DFT results

crystal & symmetry & case & theory & remark & result & experimental value \\
\hline
tetragonal Ba₂SnPbO₆ & P4/mmm & 1 + 1 superlattice & DFT-PBEsol & - & ΘD (elastic) 430.1 K & - \\
cubic CrCu₃ & Pm-3m & - & rMS-RPBEl & not the ground state & mean density of states in a window of roughly ±0.4 eV centred on EF 0.475 states/eV per atom; DOS spin polarization near EF 4.23 %; max. atomic spin moment ms 3.650 μB & - \\
trigonal YLuTa₂N₄ & P-3m1 & 1 + 1 superlattice & DFT (r2SCAN) & - & theoretical density 11.94 g/cc; mean nearest-neighbor separation 2.260 Å; lattice constant a 3.156 Å; lattice parameter c 10.99 Å; average bond length from Lu to its 6 closest atoms 2.300 Å; average bond length from Y to its 6 closest atoms 2.347 Å & - \\
tetragonal SrSe₂Te & P-42₁m & - & DFT (r2SCAN) & - & formation energy from the elements -1.13 eV per atom & - \\
monoclinic Zr₂WSiGe & P2/m & 4 + 4 superlattice & DFT (r2SCAN) & - & average bond length from Si to its 9 closest atoms 2.695 Å; average bond length from Ge to its 9 closest atoms 2.727 Å & - \\
MnNiSeS & P-4m2 & 4 + 4 superlattice & rev-vdW-DF2 & - & R at 589 nm 41.14 %; index of refraction at 589 nm 2.858; imaginary refractive index (589 nm) 2.130; index of refraction at 193 nm 1.555; imaginary refractive index (193 nm) 1.409 & - \\
rhombohedral In₂AlGaSe₆ & R3m & 2 + 2 superlattice & rev-vdW-DF2 & - & hole conductivity effective mass (directional harmonic mean) 0.822 m_e & - \\
trigonal Au₆CuPdIn₂ & P3m1 & 2 + 2 superlattice & DFT-PBEsol & - & theoretical band gap 0.00 eV & - \\
rock-salt indium arsenide & - & - & DFT (LDA) & - & Hill-averaged Poisson ratio 0.317; longitudinal wave velocity of the polycrystalline aggregate 4.078 km/s; speed of sound (shear waves, polycrystal) 2.112 km/s; ΘD (elastic) 249.4 K & InAs (F-43m): Poisson's ratio = 0.3, longitudinal speed of sound = 4.28 km/s, transverse speed of sound = 2.35 km/s; InAs (sphalerite, F-43m): Debye temperature = 249 K \\
orthorhombic InS (indium monosulfide) & Pnnm & - & DFT (r2SCAN) & - & theoretical band gap 1.80 eV & band gap = 1.9 eV (single crystal, 300 K, optical measurements) \\
orthorhombic TiVB₂ & Pmc2₁ & 1 + 1 superlattice & MS1 & - & mean density of states in a window of roughly ±0.4 eV centred on EF 0.414 states/eV per atom & - \\
tetragonal Hf₂Ni₈AgHg & P-4m2 & 1 + 1 superlattice & PET-OMat-S (machine-learned potential) & - & incompressibility 175 GPa & - \\